Calculated properties

r2SCAN+rVV10 gives a neutral Ga monovacancy (VGa) in orthorhombic GaSc2Te (Cmcm) a change of the net moment by a vacancy of 1.96 μB.
HSE06 gives monoclinic ordered MgGe0.5Si0.5N2 (Pc) a formation energy of -0.94 eV per atom.
Measurements on In0.5Ga0.5N (alloy, wurtzite, P63mc) find a band gap of 1.75 eV (film, 295 K, optical absorption). HSE06 gives InGaN2 (I-42d) a calculated band gap of 1.53 eV.
r2SCAN+rVV10 predicts that an orthorhombic CaGa4Pt(1 0 0) slab (Cmcm) has a work function of 4.18 eV.
r2SCAN+rVV10 gives orthorhombic PSY (Pnma) a formation energy of -1.84 eV per atom.
r2SCAN predicts that a hexagonal MoRu3(0001) slab (P63/mmc) has a surface energy of 2.54 J/m².
a search for surface states (r2SCAN) predicts that rhombohedral As4CdIn4Se (R3m) (remark: may differ on a face or cut of like energy) has a calculated reach of empty surface states into the gap of 0.00 eV, a calculated reach of filled surface states into the gap of 0.08 eV and a calculated part of the gap that surface states fill of 0.08 eV.
r2SCAN predicts that tetragonal AuSb3Zr2 (P-4m2) has a shear modulus of 42 GPa and a Young's modulus of 110 GPa.